| formula | symmetry | system | theory | remark | result | expt. |
|---|---|---|---|---|---|---|
| OsTiSb | P31m | - | PBEsol | - | volume 17.8 Å³ per atom | - |
| CuFeW2O8 | C2/c | - | r²SCAN | - | largest spin moment on one atom 3.910 μB | - |
| Li2AuSn | F-43m | at 6 GPa | PBEsol | - | density of states within about 0.2 eV of the Fermi level 0.232 states/eV per atom; mean Fermi velocity 11.07 10⁵ m/s; Drude plasma energy (mean over directions) 7.046 eV; resistivity times mean free path, ρλ (mean over directions) 11.32 10⁻¹⁶ Ω m² | - |
| δ3-molybdenum mononitride | - | - | PBEsol | - | energy of formation -0.60 eV per atom | MoN (phase not stated): formation enthalpy = -70 kJ/mol |
| Ga4B3Sb7 | R3m | - | PBEsol | - | volume 23.7 Å³ per atom | - |
| Ni2LaGe2 | I4/mmm | at 8 GPa | LDA | - | volume 15.5 Å³ per atom | - |
| CuCl | Fm-3m | - | PBE | - | density 4.821 g/cm³; mean distance to the nearest neighbour 2.574 Å; lattice constant a 5.148 Å; shortest distance from Cu to another atom 2.574 Å | CuCl (phase not stated): density = 4.14 g/cm³ (cubic crystals) |
| AgCrSe2 (silver chromium diselenide) | R3m | +1% biaxial strain in the (0001) plane, other dimensions held | CHGNet 0.3.0 (machine-learned potential) | without LO-TO splitting | top optical phonon 211 cm⁻¹ | unstrained AgCrSe2 (R3m): highest zone-centre phonon = 263.7 cm⁻¹ (single crystal, in the basal plane, 14 K, infrared reflectivity) |
| MgO (magnesium oxide) | - | - | PBEsol | - | volume 9.4 Å³ per atom | volume = 9.35 Å³/atom (300 K, diffraction) |
| HfSi3O8 | C2/m | - | HSE06@PBE | - | theoretical smallest direct gap 5.446 eV | - |
| rhombohedral Sb | R-3m | at 3 GPa | PBEsol | doubtful: the k-mesh, or the interpolation on it, may be too coarse | density of states within about 0.2 eV of the Fermi level 0.113 states/eV per atom | - |
| WO3 (tungsten trioxide) | Pm-3m | - | PBE | - | lattice constant a 3.827 Å; density 6.867 g/cm³; mean distance to the nearest neighbour 1.914 Å; shortest distance from W to its first shell of neighbours 1.914 Å; longest distance from W to its first shell of neighbours 1.914 Å | a = 3.772 Å (powder); WO3 (monoclinic, P21/c): density = 7.2 g/cm³ |
| Al2AsSb | P-4m2 | - | mBJ | - | hole mass (harmonic mean over directions) 0.258 m_e | - |
| Cd3SSeTe | P1 | Cm order with 71% unlike pairs | PBE | - | volume 30.5 Å³ per atom | - |
| SnCu3 | P63/mmc | - | PBE | - | density 8.762 g/cm³; mean distance to the nearest neighbour 2.650 Å; lattice constant a 5.611 Å; lattice constant c 4.300 Å; mean distance from the Cu site to its 12 nearest neighbours 2.739 Å | SnCu3 (phase not stated): density = 8.9 g/cm³ (298 K) |
| Ga2SeS | - | freestanding sheet, -1% biaxial strain in its plane | r²SCAN | doubtful | electron affinity 3.57 eV | - |
| Cu3In2AlO6 | C2/m | +4.5% biaxial strain in the (010) plane | PBEsol | doubtful: the gap is so narrow that the bands may be inverted | hole mass (harmonic mean over directions) 1.325 m_e | - |
| GaIn2As3 | P3m1 | - | PBE | - | volume 27.9 Å³ per atom | - |
| Ga3In9Se6TeS5 | P31m | -3% biaxial strain in the (0001) plane | PET-OMAD-S+D3(BJ) (machine-learned potential) | - | energy relative to the unstrained cell 14.18 meV/atom; mean in-plane stress, positive in tension -3.101 GPa | - |
| WHfN2 | P-6m2 | - | PBE | - | density of states within about 0.2 eV of the Fermi level 0.324 states/eV per atom | - |
| PbGeSSe | R3m | - | PET-OMAD-S (machine-learned potential) | - | elastic constant C11 75.89 GPa; elastic constant C12 31.68 GPa; elastic constant C13 35.43 GPa; elastic constant C33 57.10 GPa; elastic constant C44 -1.46 GPa | - |
| InScN2 | P-1 | - | WC | - | theoretical band gap 1.29 eV | - |
| Hg4SSe3 | P3m1 | +1.2% biaxial strain in the (0001) plane | r²SCAN | - | lattice constant a 4.384 Å; lattice constant c 14.04 Å; density 7.612 g/cm³; mean distance to the nearest neighbour 2.651 Å; shortest distance from Hg to its first shell of neighbours 2.588 Å; longest distance from Hg to its first shell of neighbours 2.704 Å | - |
| Li4TeSeO8 | Amm2 | -1.5% biaxial strain in the (001) plane | HSE06@PBE | - | theoretical band gap 4.33 eV | - |